Computed values

Task: estimate the SOGGA result for tetragonal La3Fe2N6 (I4/mmm) (with the lattice vectors of La3V2N6).
Answer: near-Fermi-level density of states (DOS, window half-width ≈ 0.4 eV) 0.516 states/eV per atom, degree of spin polarisation around EF -28.83 % and maximum spin magnetic moment on a single atom 1.987 μB

Q: What does MACE-MPA-0 (machine-learned potential) give for monoclinic ordered Ba0.5Sr0.5SbO3 (Cm)?
A: The VRH shear modulus G is 35.98 GPa, the Young's modulus (Voigt–Reuss–Hill average) is 97.35 GPa, the VRH Poisson's ratio is 0.353, the polycrystalline longitudinal sound velocity is 5.103 km/s, the vt (polycrystal) is 2.432 km/s and the θD from the mean sound velocity is 327.3 K.

Task: estimate the MACE-MPA-0+D3(BJ) (machine-learned potential) result for monoclinic Cs2BiSbO4 (C2) (remark: doubtful: it relaxed to a cell whose proportions differ from the given one's by over 8%; without LO-TO splitting).
Answer: maximum zone-center phonon frequency (no LO-TO splitting) 569 1/cm

Task: estimate the HSE06 result for Sb3AlN2As2 (P3m1).
Answer: atomic volume 23.6 Å³/atom

Q: What does PBEsol give for tetragonal Mn4Pd3Ni (I4/mmm) (with the lattice vectors of Mn4Co3Ni)?
A: The mean nearest-neighbor separation is 2.432 Å and the mean Pd-site bond distance (CN = 8) is 2.461 Å.

Q: What does PBEsol give for K2CaH4 (I4/mmm)?
A: The atomic volume is 19.1 Å³/atom.

Q: What does PBEsol give for MnPd6In (Cmcm)?
A: The density is 11.15 g cm⁻³, the mean nearest-neighbor separation is 2.747 Å, the lattice parameter a is 5.581 Å, the unit-cell parameter b is 15.48 Å and the lattice parameter c is 5.571 Å.

Q: What does LDA give for tetragonal Cu2PbAs2 (I-42d)?
A: The heat of formation is 0.39 eV per atom.

Q: What does HSE06+BSE give for triclinic H3Se2 (P1) (at 3 GPa)?
A: The Eb (lowest direct exciton) is 0.754 eV and the BSE refractive index at 589 nm is 2.675.

Q: What does PET-OMat-S (machine-learned potential) give for tetragonal SrPtSn3 (I4mm)?
A: The atomic volume is 27.1 Å³/atom.

Task: estimate the optB88-vdW result for hexagonal Ti3Co2Al3 (P-62m).
Answer: theoretical band gap 0.00 eV

Task: estimate the PBEsol result for tetragonal ordered Cs0.5Rb0.5H (P4/mmm) (ε_biax = +2.4% in the (110) plane) (remark: without LO-TO splitting).
Answer: maximum zone-center phonon frequency (no LO-TO splitting) 698 1/cm

Q: What does r2SCAN give for TaRh2Al5 (I4/mmm)?
A: The density is 7.388 g cm⁻³, the mean nearest-neighbor separation is 2.574 Å, the lattice parameter a is 4.015 Å, the lattice parameter c is 14.55 Å and the mean Rh-site bond distance (CN = 12) is 2.655 Å.

Task: estimate the PET-OMAD-S (machine-learned potential) result for monoclinic ordered Zr0.5Ti0.5WC2 (C2/m) (ε_biax = +2.4% in the (001) plane).
Answer: E_strain 21.32 meV atom⁻¹ and average in-plane stress (σxx + σyy)/2 (tensile > 0) 12.86 GPa

Q: What does MS1 give for γ-TiCu (P4/nmm) ([001]–[100] shear strain: +1.5%)?
A: The near-Fermi-level density of states (DOS, window half-width ≈ 0.2 eV) is 0.584 states/eV per atom and the mean carrier speed at the Fermi energy is 3.783 10⁵ m/s.

Q: What does HSE06+D3(BJ) give for KOsOCl4 (C2/m) (+1.6% uniaxial strain along [010]) (remark: doubtful: the k-mesh, or the interpolation on it, may be too coarse)?
A: The maximum spin magnetic moment on a single atom is 0.750 μB.

Q: What does optB88-vdW give for tetragonal SrCrO2 (P4/mmm) (with the lattice vectors of SrCuO2)?
A: The theoretical band gap is 0.00 eV.

In experiments on TiFeO3 (ilmenite, R-3), the formation enthalpy is -1232 kJ/mol (298 K).
Q: What does SOGGA give for rhombohedral TiFeO3 (R-3c) (remark: not the ground state)?
A: The heat of formation is -1.92 eV per atom.

Q: What does r2SCAN give for tetragonal LaNiCuSi2 (P4/nmm) (ε_biax = +0.5% in the (001) plane)?
A: The theoretical band gap is 0.00 eV.

Q: What does r2SCAN give for Mn3Cu (Pmmn) (-2.25% uniaxial strain along [001], other dimensions held) (remark: doubtful)?
A: The net magnetization is 0.70 μB per atom.

Task: estimate the r2SCAN result for tetragonal Ba3Sc2Cu2O5S2 (I4/mmm) (ε_biax = -1% in the (110) plane).
Answer: lattice strain perpendicular to the (110) planes 0.624 %

Q: What does r2SCAN give for CuZnHgBS4 (I-4)?
A: The hole effective mass (harmonic mean over directions) is 0.780 m_0.

Task: estimate the WC result for monoclinic HfTiVTa2C5 (Pm) (ε_biax = +2.4% in the (001) plane).
Answer: near-Fermi-level density of states (DOS, window half-width ≈ 0.4 eV) 0.337 states/eV per atom

Task: estimate the HSE06 result for monoclinic ordered Sr0.5Ca0.5PdAl2Si (C2) (ε_biax = +2.4% in the (100) plane) (remark: doubtful).
Answer: E_strain 9.689 meV atom⁻¹

Q: What does SevenNet-l3i5 (machine-learned potential) give for tetragonal TiCoNi2 (P4/mmm) (ε_biax = +2% in the (001) plane)?
A: The E_strain is 6.992 meV atom⁻¹ and the average in-plane stress (σxx + σyy)/2 (tensile > 0) is 4.617 GPa.

Task: estimate the rev-vdW-DF2 result for trigonal copper(II) hexafluorozirconate (P-3).
Answer: atomic volume 14.3 Å³/atom

Task: estimate the SG4 result for Nb6NiAu (Pm-3).
Answer: VRH Poisson's ratio 0.317, polycrystalline longitudinal sound velocity 5.525 km/s, vt (polycrystal) 2.860 km/s and θD from the mean sound velocity 373.4 K

Q: What does r2SCAN give for trigonal Nb2Ti3V4 (P-3m1)?
A: The atomic volume is 15.6 Å³/atom.

Q: What does rev-vdW-DF2 give for GeP (R-3m)?
A: The c33 is 44.37 GPa, the c44 is 17.07 GPa and the VRH Poisson's ratio is 0.205.

Task: estimate the rev-vdW-DF2 result for FeCl2 (R-3m).
Answer: near-Fermi-level density of states (DOS, window half-width ≈ 0.2 eV) 0.808 states/eV per atom, mean carrier speed at the Fermi energy 1.482 10⁵ m/s, degree of spin polarisation around EF -100 %, VRH shear modulus G 14.22 GPa, Young's modulus (Voigt–Reuss–Hill average) 36.45 GPa and c11 74.86 GPa

When unstrained NbTe2 (C2/m) is measured, the volume is 26.20 Å³/atom (diffraction).
Q: What does r2SCAN give for monoclinic NbTe2 (C2/m) (+3% biaxial strain in the (010) plane)?
A: The atomic volume is 28.9 Å³/atom.

Task: estimate the PBEsol+DMFT result for tetragonal Fe6PtPdAg2 (P4mm).
Answer: max. long-lived d moment (PM state) 2.701 μB and maximum short-time (τ = 0) d-shell moment 2.848 μB